Calculated properties

At the PET-MAD-S 1.6 (machine-learned potential) level, A15 Ta₃Au shows a compression modulus of 171 GPa.
According to HSE06, W₃Pt in Pm-3n (lattice parameters set to V₃Pt values) has a compression modulus of 578 GPa.
According to PET-OMat-S (machine-learned potential), BiHf₅N₄ in C2/m has a compression modulus of 167 GPa.
According to PET-OMAD-S (machine-learned potential), AgTl₅ in P4/mmm has a compression modulus of 38 GPa.
At the LDA level, ZrB₂C in R-3m shows a compression modulus of 227 GPa.
At the PET-OMat-S (machine-learned potential) level, NbMoB in Cmcm shows a compression modulus of 250 GPa.
As measured, Sb2S3 (Pnma) has a bulk modulus of 27.2 GPa (300 K, synchrotron powder XRD). According to SOGGA, Sb₂S₃ in P2₁/m has a compression modulus of 29 GPa.
According to PET-OMAD-S (machine-learned potential), ordered TaTiS₃Te₀.₅Se₀.₅ in Cm has a compression modulus of 30 GPa.